Computed values

formula & space group & case & theory & calculated smallest direct gap [eV] & measured \\
\hline
LiZrRhSn & F-43m & (001) in-plane biaxial strain of -0.75% & evGW@r²SCAN & 2.195 & - \\
ScSbTi4O11 & Cm & - & DFT-LDA & 1.868 & - \\
Ba6S5Te & C2/m & +6.75% shear deformation between [001] and [010] & TASK & 3.441 & - \\
HfZr4Se10 & P-3m1 & - & DFT (PBEsol) & 1.016 & - \\
RbKAgTiOF5 & Imm2 & - & HSE06 hybrid DFT & 4.682 & - \\
open-framework silicon (Si24) & - & +1.12% shear deformation between [010] and [001] & TASK & 1.014 & unstrained Si (Cmcm): smallest direct gap 1.39 eV (powder, optical absorption edge) \\
MgAl2HfO6 & R3 & - & DD-r²SCANH+SOC & 8.413 & - \\
sodium antimonite & C2/c & - & DD-RSH-CAM & 3.327 & - \\
MgZrN2 & R-3m & (0001) in-plane biaxial strain of -3% & PBEsol0 & 3.483 & - \\
β-beryllium oxide & - & +2% biaxial strain parallel to (110), zero out-of-plane strain & DFT-LDA & 6.755 & unstrained BeO (P63mc): band gap 10.5 eV (300 K, average over anisotropy) \\
KVBr6 & C2/m & - & DD-r²SCANH & 1.297 & - \\
ordered Sn0.75Ge0.25Se & Cm & under an applied pressure of 1 GPa & LC-ωPBE & 4.956 & - \\
CdSbO2F & P21/m & (100) in-plane biaxial strain of -0.5% & DFT-LDA & 2.108 & - \\
zinc molybdate & P2/c & (100) in-plane biaxial strain of -3% & DFT (PBEsol) & 2.257 & unstrained ZnMoO4 (P2/c): band gap 3.17 eV (powder, diffuse reflectance) \\
Al3BP4 & R3m & - & r²SCAN+rVV10 & 1.428 & - \\
zinc-blende cadmium telluride & F-43m & under an applied pressure of 4 GPa & HSE06 hybrid DFT & 1.813 & CdTe (cubic, F-43m) at ambient pressure: band gap 1.45 eV \\
MgCdTe2 & P-4m2 & -1.2% biaxial strain in the (001) plane & evGW0@r²SCAN & 2.811 & - \\
Ba3SrGe2S8 & Pm & on the lattice of Ba3SrGe2Se8 & r2SCAN meta-GGA & 2.861 & - \\
RbNaZnS2 & C2/c & - & DD-r²SCANH+SOC & 4.540 & - \\
InAl4As2Sb3 & Cm & +2% uniaxial strain along [010] & CAM-B3LYP & 4.349 & - \\
HfSSe & P3m1 & (0001) in-plane biaxial strain of +1% & HSE12s & 1.955 & - \\
Pb4CdS5 & R-3m & - & DFT (PBEsol) & 0.423 & - \\
GeSi2 & I41/amd & +2% axial strain in the [100] direction & DFT (PBEsol) & 0.209 & - \\
CsRbLiGaH6 & P3m1 & - & DFT (PBEsol) & 1.397 & - \\
KYS2 & P63/mmc & keeping the RbYS2 lattice & mBJ & 4.029 & - \\
ordered In0.25Ga0.75N & Pmm2 & under an applied pressure of 16 GPa & WC & 1.181 & In0.25Ga0.75N (alloy, wurtzite, P63mc): band gap 2.71 eV (film, spectroscopic ellipsometry) \\
ordered AlSe0.25S0.75 & Cm & - & M06-SX & 2.153 & - \\
Ba2Ca2SiGeSe8 & Pm & - & DD-RSH-CAM & 3.345 & - \\
magnesium boron nitride & P4/mmm & -1.2% axial strain in the [001] direction & HSE06 hybrid DFT & 1.312 & - \\
Mg2Bi3As & C2 & keeping the Mg2Sb3As lattice & HSE06 hybrid DFT & 0.665 & - \\
Ga2Al2P3N & R3m & - & mBEEF & 0.901 & - \\
Li2BeSi & F-43m & - & WC & 1.017 & - \\